First-principles data

* ZnCuPb2O4 [P4/mmm], constrained to the Pb2CuCdO4 lattice: DFT (LDA) density of states within about 0.2 eV of the Fermi energy 0.099 states/eV per atom
* Cu2NiCoTi4 [P4mm], biaxially strained by +1.2% in the (110) plane: DFT (r2SCAN) calculated band-gap energy 0.00 eV
* ZrRuNiSi2 [I-4m2]: DFT-PBE density of states within about 0.2 eV of the Fermi energy 0.493 states/eV per atom, ħω_p (directional average) 4.454 eV, Drude plasma frequency for light polarized in the basal plane 3.838 eV, Drude ħω_p (c-axis component) 5.481 eV, bulk resistivity × MFP, directional mean 12.60 10⁻¹⁶ Ω m², product of resistivity and electron mean free path in the ab plane 15.85 10⁻¹⁶ Ω m²
* Ni3PdGe2Si2 [Pm], uniaxially strained by -2% along [100]: DFT-PBE calculated band-gap energy 0.00 eV
* AlGaSc2O6 [Cm], uniaxially strained by +1.5% along [100]: SCAN (remark: doubtful) orientationally averaged effective hole mass (harmonic average) 2.041 m₀
* MoWNi2O8 [C2/m]: PBE+U E_form -1.85 eV/atom
* TiZrHf2N4 [P2/m]: DFT-PBE volume 11.4 A^3/atom
* chalcopyrite zinc tin phosphide [I-42d]: HSEsol calculated band-gap energy 1.44 eV; vs lab value: band gap 1.45 eV (298 K)
* t-tellurium, biaxially strained by -1% in the (0001) plane: PBEsol+D3(BJ) volume 29.6 A^3/atom; vs lab value: unstrained Te (P3121): volume 33.94 Å³/atom (diffraction)
* cubic zirconium nitride: DFT-PBEsol density of states within about 0.2 eV of the Fermi energy 0.329 states/eV per atom, Fermi-surface average of vF 10.30 10⁵ m/s, ħω_p (directional average) 8.919 eV, bulk resistivity × MFP, directional mean 6.584 10⁻¹⁶ Ω m²; vs lab value: ZrN (Fm-3m): plasma energy 8.08 eV (film, Drude-Lorentz fit to a published dielectric function)
* MgGeZnO3 [P3m1]: DFT-PBEsol orientationally averaged effective hole mass (harmonic average) 1.780 m₀
* TiZrBa2O6 [Pmm2], biaxially strained by -2% in the (001) plane: DFT-PBEsol E_strained − E_unstrained 12.39 meV atom⁻¹, avg. in-plane stress (+ = tension) -6.820 GPa
* MgCd2CuO4 [P3m1]: DFT-PBE E_form -1.18 eV/atom
* WC-type molybdenum mononitride: PET-MAD-S 1.6 (machine-learned potential) volume 10.1 A^3/atom; vs lab value: MoN (P63mc): volume 10.01 Å³/atom (diffraction)
* InCa [Pm-3m]: PW91 volume 29.2 A^3/atom
* Sn2CdMgO6 [R3]: MACE-MPA-0 (machine-learned potential) elastic stiffness constant C44 42.42 GPa, ν (Hill average) 0.315, longitudinal wave speed cL in a polycrystal 5.795 km/s, isotropic aggregate VS 3.009 km/s, elastic-constant Debye temperature TD 431.9 K